CdHfN₂ (space group P3m1, trigonal) | PBEsol (remark: without LO-TO splitting) | top optical phonon 660 cm-1
ZrSi₄C₅ (space group P3m1, trigonal) | PET-MAD-S 1.6 (machine-learned potential) (remark: without LO-TO splitting) | top optical phonon 895 cm-1
In₂Ga₂SSe₅ (space group Cm, monoclinic) | PET-MAD-S 1.6+D3(BJ) (machine-learned potential) (remark: without LO-TO splitting) | top optical phonon 277 cm-1
Be₂CuInTe₄ (space group I4̄2m, tetragonal) | SevenNet-l3i5 (machine-learned potential) (remark: without LO-TO splitting) | top optical phonon 407 cm-1
Mg₃HgS₄ (space group P4̄3m, cubic) | optB88-vdW (remark: without LO-TO splitting) | top optical phonon 344 cm-1
ZnPb₂S₂Se (space group C2, monoclinic) | PBEsol (remark: without LO-TO splitting) | top optical phonon 269 cm-1
wurtzite CdO (space group P63mc), -2% uniaxial strain along [11-20] | PBEsol (remark: without LO-TO splitting) | top optical phonon 440 cm-1; vs experiment: unstrained CdO (rocksalt, Fm-3m): highest zone-centre phonon 262 cm⁻¹ (infrared measurements)
GaBN₂ (space group P3m1, trigonal) | LDA (remark: without LO-TO splitting) | top optical phonon 1078 cm-1
FeNi₉Zn₂ (space group P4/mmm, tetragonal) | PET-OMat-S (machine-learned potential) (remark: without LO-TO splitting) | top optical phonon 282 cm-1
Ag4SnSb (space group P4mm) | PBEsol (remark: without LO-TO splitting) | top optical phonon 150 cm-1
Fe₂Te₃ (space group R3̄, rhombohedral) | PBEsol (remark: without LO-TO splitting) | top optical phonon 244 cm-1
AsSeBr (space group P63mc) | PET-OMAD-S+D3(BJ) (machine-learned potential) (remark: without LO-TO splitting) | top optical phonon 269 cm-1
LaAu₂AgGa₂ (space group P3̄m1, trigonal) | PET-OMat-S (machine-learned potential) (remark: without LO-TO splitting) | top optical phonon 171 cm-1
Hf₄NbN₄ (space group I4/m, tetragonal) | PBEsol (remark: without LO-TO splitting) | top optical phonon 588 cm-1
Cs₂AgAuS₂ (space group P6̄m2, hexagonal) | vdW-DF3-opt1 (remark: without LO-TO splitting) | top optical phonon 211 cm-1
CuAg7 (space group Fm-3m) | MACE-MPA-0 (machine-learned potential) (remark: without LO-TO splitting) | top optical phonon 165 cm-1